Simulation summary

Calculations on the (001) facet of tetragonal CdO (P42/mnm) (7.2 Å slab) with HSEsol yield an EA of 4.83 eV.
With PET-MAD-S 1.6 (machine-learned potential), we obtain for the (110) facet of rock-salt PbSe (Fm-3m) (13.2 Å slab) a specific surface energy of 0.31 J/m^2.
With MACE-MPA-0 (machine-learned potential), we obtain for the (001) facet of monoclinic Zn2Mg5O7 (C2/m) (13.2 Å slab) a specific surface energy of 1.26 J/m^2.
With SevenNet-0 (machine-learned potential), we obtain for cubic TiSc3N4 (Pm-3m) a formation energy per atom of -1.90 eV per atom.
Calculations on monoclinic MoNbTi2Zr4Si8 (Cm) with PET-MAD-S 1.6 (machine-learned potential) yield a volume of 16.1 Å³/atom.
Calculations on the (010) facet of orthorhombic MoP2 (Cmc21) (5.6 Å slab) with vdW-DF2 (remark: doubtful: it includes the strain energy of another functional's geometry) yield a specific surface energy of 0.95 J/m^2.
With DFT-PBEsol, we obtain for the (001) surface of SrPtSi (P213) (9.7 Å film) an average distance from each atom to its closest neighbor of 2.569 Å, a z_max − z_min of the slab's atomic positions of 8.360 Å and a shortest interatomic distance of 2.281 Å.
Calculations on the (11-20) facet of trigonal HgMgSe2 (P3m1) (6.4 Å slab) with HSE06@PBE yield an IP of 6.27 eV.
With PBE+D3(BJ), we obtain for a freestanding sheet of monoclinic ZrHf3N4Cl4 (Cm) (2 ML) an average distance from each atom to its closest neighbor of 2.318 Å, a thickness excluding van der Waals radii of 15.43 Å and an average interlayer distance d of 9.201 Å.
Calculations on a freestanding sheet of rhombohedral Sb2STe2 (R3m) (thickness 1 layer) with r2SCAN+D3(BJ) (remark: doubtful: it includes the strain energy of another functional's geometry) yield an energy of cleavage of 0.35 J/m^2.
Calculations on the (001) facet of orthorhombic CdCl2 (Pnnm) (3.9 Å slab) with DFT-PBEsol yield a specific surface energy of 0.12 J/m^2.
With r2SCAN+D3(BJ)-ATM+SOC, we obtain for WC-type NbN a volume of 10.8 Å³/atom. As measured, it has a volume of 10.44 Å³/atom (diffraction).
Calculations on a neutral Sn_i center in AuCu3-type Sn3Y (32 atoms/cell) with DFT-PBE yield a near-Fermi-level density of states (DOS, window half-width ≈ 0.4 eV) of 0.526 states/eV per atom.
With DFT (LDA), we obtain for the (11-20) facet of trigonal Al2Ni (P-3m1) (11.1 Å slab) a specific surface energy of 1.69 J/m^2.
Calculations on a neutral V_Au center (8-fold site) in hexagonal Au5Sr (P6/mmm) (36 atoms/cell) with DFT-r2SCAN yield a near-Fermi-level density of states (DOS, window half-width ≈ 0.4 eV) of 0.332 states/eV per atom.
With DFT (LDA), we obtain for the (010) facet of monoclinic SnBaS2 (P21/c) (17.8 Å slab) an average distance from each atom to its closest neighbor of 2.664 Å, a z_max − z_min of the slab's atomic positions of 15.01 Å and a shortest interatomic distance of 2.488 Å.
With MACE-MPA-0 (machine-learned potential), we obtain for the (10-10) surface of Mn3Ir (P63/mmc) (4.5 Å film) a specific surface energy of 2.38 J/m^2.
With DFT-r2SCAN, we obtain for Ru2Al3 (I4/mmm) a near-Fermi-level density of states (DOS, window half-width ≈ 0.4 eV) of 0.275 states/eV per atom.
With DFT-PBEsol, we obtain for the (11-20) surface of Mg2Sn2As3 (R3m) (4.1 Å film) (remark: doubtful: it includes the strain energy of another functional's geometry) a specific surface energy of 0.53 J/m^2.
Calculations on a C_N center (next to 4 In and 2 Y) in cubic In3YN4 (Pm-3m) (1/16 substitution) with DFT (LDA) yield a ΔE_sub of 3.73 eV.
With DFT-r2SCAN, we obtain for a neutral V_Sn center in alpha-SnO (P4/nmm) (+0.5% biaxial (001) strain, 32-atom supercell, O-rich conditions) (remark: doubtful: it includes the strain energy of another functional's geometry) a ΔE_f of -0.93 eV.
Calculations on the (100) facet of tetragonal Co2KSbAs (I4mm) (5.7 Å slab) with DFT-PBEsol yield a specific surface energy of 1.08 J/m^2.
Calculations on monoclinic Ni3Pd2Pt3Si4 (Pm) with DFT-PBE yield a mean Pt NN distance of 2.450 Å.
Calculations on the (110) surface of zinc-blende GaAs (F-43m) (6.1 Å film) with SCAN (remark: doubtful: it includes the strain energy of another functional's geometry) yield a specific surface energy of 0.76 J/m^2. Measurements on it find a surface energy of 0.87 J/m² ((110) face, fracture energy, fracture experiments).
With HSE06@PBE, we obtain for the (110) surface of zinc-blende AlAs (F-43m) (10.1 Å film) an IP of 5.73 eV. In experiments on AlAs (F-43m), the ionisation energy is 6 eV.
With DFT (LDA), we obtain for Al2AsP (P-4m2) a calculated bandgap of 1.10 eV.
Calculations on an As_Se center (site 2 of 4) in trigonal HfSSe (P3m1) (8.33% As doping) with PBE+D3(BJ) yield a lattice constant a of 3.645 Å, a lattice constant c of 23.55 Å, a mean distance between the dopant and its 3 nearest neighbours of 2.650 Å and a relative change in volume per atom of -1.280 %.
With MACE-MPA-0 (machine-learned potential), we obtain for the (11-20) facet of WC-type VC (7.0 Å slab) a specific surface energy of 3.14 J/m^2. In experiments on VC (Fm-3m), the mean surface energy is 1.35 J/m².
Calculations on Y substituting for La in LiLaSb2 (P4/nmm) (1 in 8) with DFT-PBEsol (remark: doubtful) yield a near-Fermi-level density of states (DOS, window half-width ≈ 0.4 eV) of 0.252 states/eV per atom.
With DFT (LDA), we obtain for Hf2TeSe3 (P-3m1) a near-Fermi-level density of states (DOS, window half-width ≈ 0.4 eV) of 0.179 states/eV per atom.
With DFT-PBE, we obtain for a neutral Br vacancy (3-fold site) in SrBr2 (Pnma) (24-atom cell, Br-rich) a ΔE_f of 4.07 eV.
With DFT-PBE, we obtain for tetragonal Al2GaInN4 (P-42m) a lattice constant a of 4.599 Å and a lattice constant c of 4.593 Å.